DFT results

- Ga$_{3}$P$_{2}$N (space group Cc, No. 9): LAK (remark: doubtful: it includes the strain energy of another functional's geometry) formation energy per atom -0.5 eV per atom
- rhombohedral Sb$_{2}$Te$_{3}$, ultrathin sheet, 1 layer: r2SCAN+D3(BJ) E$_{vac}$ − E$_{CBM}$ 4.1 eV
- ordered PbTe$_{0.5}$S$_{0.5}$ (space group R$\bar{3}$m, No. 166): DFT-PBEsol lattice parameter a 4.363 Å, c lattice constant 21.32 Å
- InGa$_{5}$Te$_{5}$Se, ultrathin sheet: PBEsol+D3 (remark: doubtful) E$_{vac}$ − E$_{CBM}$ 3.7 eV
- Ga$_{6}$N$_{5}$P (space group Cm, No. 8), oxygen-on-nitrogen substitution (site 3 of 5), 1 in 10: r2SCAN+D3(BJ) ΔE$_{sub}$ -1.0 eV
- HfTiNbN3 (space group I4mm), (110) surface, 6.6 Å film: DFT-PBEsol work function Φ 2.7 eV
- cubic perovskite CsCdBr3 (space group Pm-3m): DFT-PBEsol lattice parameter a 5.477 Å, mass density 4.901 g/cm3, ⟨d$_{NN}$⟩ 2.966 Å, average distance between Cd and its 6 nearest neighbours 2.739 Å; vs experimental value: a = 5.33 Å (diffraction); CsCdBr3 (hexagonal, P63/mmc): density 4.77 g/cm³
- CuInSSe (space group P3m1), Zr substituting for In, 1 in 9: DFT (LDA) D(E) averaged from about 0.4 eV below to about 0.4 eV above E$_{F}$ 0.284 states/eV per atom